First-principles data

Li3CuS2 in Ibam, orthorhombic was studied in DFT-r2SCAN, where its density equals 2.57 g/cm³, its energy above competing phases equals 7 meV/atom and its cohesive energy equals 3.60 eV/atom.

Cu2ZnO4 in Fd-3m, cubic (compare: mixture) was studied in RPBE against the same mixture, where its energy in RPBE above the mixture of its competing phases equals 97 meV per atom.

Within DFT-HSE06, K2Cu2GeS4 in C222, orthorhombic is found to have a calculated least direct gap of 2.22 eV and a density of 3.43 g/cm³.

Within r2SCAN+rVV10, Rb2MgTi5O12 in Imm2, orthorhombic is found to have a volume of 14 Å³/atom.

LaCoAlCmO6 in Pm, monoclinic was studied in r2SCAN+U, where its formation energy equals -3.1 eV/atom.

Within r2SCAN+rVV10, Li2Mn2OSe2 in I4/mmm is found to have a formation energy of -1.4 eV/atom.

Au2IBr in R3, rhombohedral was studied in DFT-HSE06, where its calculated band gap equals 2.2 eV.

Within r2SCAN+rVV10, AcPtSb in P6_3mc, hexagonal is found to have a volume of 28 Å³/atom.

NiBi3 in Pnma, orthorhombic (compare: mixture) was studied in DFT-PBEsol, where its band gap in PBEsol equals 0.00 eV. Measurements on it find a band gap of 0 eV (orthorhombic, a metal, no gap).

NaMn2F6 in P-31c, trigonal was studied in DFT-PBE, where its density equals 3.58 g/cm³, its energy above competing phases equals 29 meV/atom, its cohesive energy equals 4.25 eV/atom and its states at Fermi level equals 0.20 per eV per atom.

Zr3TiNi12 in P-6m2 was studied in DFT-r2SCAN, where its formation energy equals -0.4 eV/atom.

HoThAsSe in R3m, rhombohedral was studied in DFT-r2SCAN, where its shear modulus equals 42 GPa and its Young's modulus equals 109 GPa.

Within r2SCAN+rVV10, Cu2SnBr6 in C2/m, monoclinic is found to have a volume of 28 Å³/atom.

Within r2SCAN+rVV10, (H3O)NaH3IO6 in R3, rhombohedral is found to have a volume of 9 Å³/atom.

Within HSEsol, Cs3Sb7 in R3 is found to have a volume of 50 Å³/atom.

Within r2SCAN+rVV10, Na2PtSe2 in C2/m, monoclinic is found to have a volume of 23 Å³/atom.

SbAsO4 in P2_1/m, monoclinic was studied in r2SCAN+rVV10, where its formation energy equals -1.4 eV/atom.

Within r2SCAN+rVV10, K2NiAs2 in Cmcm, orthorhombic is found to have a volume of 26 Å³/atom. Experiment gives it a volume of 26.32 Å³/atom (diffraction).

Within DFT-r2SCAN, LuZn2Al2 in Cmmm, orthorhombic is found to have a volume of 17 Å³/atom.

Rb3SiS3 in C2/m, monoclinic was studied in DFT-HSE06, where its calculated band gap equals 3.7 eV.

Mn2O3 in R-3, rhombohedral was studied in r2SCAN+U, where its density equals 5.11 g/cm³. As measured, Mn2O3 (phase not stated) has a density of 4.89 g/cm³ (298 K).

WC in P6_3/mmc, hexagonal (no spin) was studied in DFT-r2SCAN, where its density equals 15.72 g/cm³, its cohesive energy equals 7.91 eV/atom and its states at Fermi level equals 0.21 per eV per atom. In experiments on WC (P-6m2), the cohesive energy is 376 kcal/mol. In experiments on WC (phase not stated), the density is 15.6 g/cm³ (ceramic, hot-pressed, W2C second phase present, Archimedes water immersion).

Within DFT-PBE, VO(BO3) in P3m1 is found to have a volume of 21 Å³/atom.

Within DFT-r2SCAN, TiMoB in Cmcm, orthorhombic is found to have a formation energy of -0.6 eV/atom.